Calculated properties

Q: What does DFT (PBEsol) give for the Sc-Rh-Ni-Ga compound Sc4Rh2NiGa (R-3m)?
A: The elastic constant C33 is 192.4 GPa, the elastic constant C44 is 44.07 GPa, the Poisson's ratio (Hill average) is 0.340, the longitudinal speed of sound in a polycrystal is 5.356 km/s, the transverse speed of sound in a polycrystal is 2.637 km/s and the elastic Debye temperature is 346.1 K.

Task: estimate the DFT (PBEsol) result for the Ta-Ru-Ni-Sn compound Ta2RuNiSn2 (I-42d).
Answer: elastic constant C33 279.0 GPa, elastic constant C44 76.85 GPa, Poisson's ratio (Hill average) 0.305, longitudinal speed of sound in a polycrystal 4.930 km/s, transverse speed of sound in a polycrystal 2.609 km/s and elastic Debye temperature 329.1 K

Q: What does DFT (PBEsol) give for the scandium gallium aluminum nitride Sc4GaAlN2 (P-6m2)?
A: The elastic constant C33 is 227.5 GPa, the elastic constant C44 is 75.68 GPa, the Poisson's ratio (Hill average) is 0.216, the longitudinal speed of sound in a polycrystal is 7.373 km/s, the transverse speed of sound in a polycrystal is 4.436 km/s and the elastic Debye temperature is 584.4 K.

Q: What does DFT (PBEsol) give for the Ir-Pt-Pd compound IrPt4Pd3 (I4/mmm)?
A: The elastic constant C33 is 341.3 GPa, the elastic constant C44 is 105.3 GPa, the Poisson's ratio (Hill average) is 0.352, the longitudinal speed of sound in a polycrystal is 4.582 km/s, the transverse speed of sound in a polycrystal is 2.189 km/s and the elastic Debye temperature is 299.3 K.

Task: estimate the DFT (PBEsol) result for the lanthanum copper rhodium germanide LaCuRhGe2 (I-4m2).
Answer: elastic constant C33 159.4 GPa, elastic constant C44 48.90 GPa, Poisson's ratio (Hill average) 0.346, longitudinal speed of sound in a polycrystal 4.548 km/s, transverse speed of sound in a polycrystal 2.207 km/s and elastic Debye temperature 281.5 K

Task: estimate the DFT (PBEsol) result for MgSc2SnO6 (P-3m1).
Answer: elastic constant C33 125.5 GPa, elastic constant C44 47.04 GPa, Poisson's ratio (Hill average) 0.335, longitudinal speed of sound in a polycrystal 6.444 km/s, transverse speed of sound in a polycrystal 3.214 km/s and elastic Debye temperature 465.5 K

Q: What does DFT (PBEsol) give for Li3PS4 (I-42m)?
A: The elastic constant C33 is 39.67 GPa, the elastic constant C44 is 19.28 GPa, the Poisson's ratio (Hill average) is 0.340, the longitudinal speed of sound in a polycrystal is 5.139 km/s, the transverse speed of sound in a polycrystal is 2.533 km/s and the elastic Debye temperature is 316.6 K.

Task: estimate the DFT (PBEsol) result for the Hf-Zr-Ga-Bi compound Hf3Zr3GaBi2 (P-62m).
Answer: elastic constant C33 152.8 GPa, elastic constant C44 67.94 GPa, highest zone-centre vibration of the computed cell 269.4 cm⁻¹, energy of mixing from Hf6GaBi2 and Zr6GaBi2 in the P-62m structure -41.83 meV/atom, Poisson's ratio (Hill average) 0.287 and longitudinal speed of sound in a polycrystal 4.184 km/s

Task: estimate the DFT (PBEsol) result for the Ta-Mo compound Ta5Mo4 (I4/mmm).
Answer: elastic constant C33 412.4 GPa, elastic constant C44 79.26 GPa, Poisson's ratio (Hill average) 0.329, longitudinal speed of sound in a polycrystal 5.011 km/s, transverse speed of sound in a polycrystal 2.528 km/s and elastic Debye temperature 331.5 K

Q: What does HISS give for the yttrium oxide Y2O3 (C2/m)?
A: The elastic constant C33 is 194.0 GPa, the elastic constant C44 is 93.51 GPa, the Poisson's ratio (Hill average) is 0.344, the longitudinal speed of sound in a polycrystal is 6.439 km/s, the transverse speed of sound in a polycrystal is 3.137 km/s and the elastic Debye temperature is 442.1 K.
Experiment gives Y2O3 (Ia-3) a Poisson's ratio of 0.3 (polycrystal, 99.99% dense, ultrasonic pulse-echo), a longitudinal speed of sound of 6.931 km/s (polycrystal, 99.7% dense, ultrasonic) and a transverse speed of sound of 3.712 km/s (polycrystal, 99.7% dense, ultrasonic). Experiment gives Y2O3 (cubic, Ia-3) a Debye temperature of 465 K (single crystal).

Q: What does DFT (PBEsol) give for the Sc-Pd-Ag-In compound Sc4Pd2AgIn (R-3m)?
A: The elastic constant C33 is 160.9 GPa, the elastic constant C44 is 31.29 GPa, the Poisson's ratio (Hill average) is 0.352, the longitudinal speed of sound in a polycrystal is 4.674 km/s, the transverse speed of sound in a polycrystal is 2.236 km/s and the elastic Debye temperature is 280.9 K.

Q: What does DFT (r2SCAN) give for MgAg2TiS4 (I-4)?
A: The elastic constant C33 is 70.45 GPa, the elastic constant C44 is 15.47 GPa, the Poisson's ratio (Hill average) is 0.402, the longitudinal speed of sound in a polycrystal is 4.517 km/s, the transverse speed of sound in a polycrystal is 1.832 km/s and the elastic Debye temperature is 218.2 K.